First-principles data

With r²SCAN, we obtain for MnPd7Au4 [P-1] a cell volume per atom of 15.8 Å3/atom.
Experiment gives C10H8N2O4 (C2/c) a volume of 9.49 Å³/atom (120 K, diffraction). Calculations on C10H8N2O4 [C2/c] with r2SCAN+rVV10 yield a cell volume per atom of 9.0 Å3/atom.
With r²SCAN, we obtain for SrRuRhGe2 [I-4m2] a cell volume per atom of 19.1 Å3/atom.
Calculations on Rb2LiIrCl6 [P-3m1] with r2SCAN+rVV10 yield a cell volume per atom of 24.5 Å3/atom.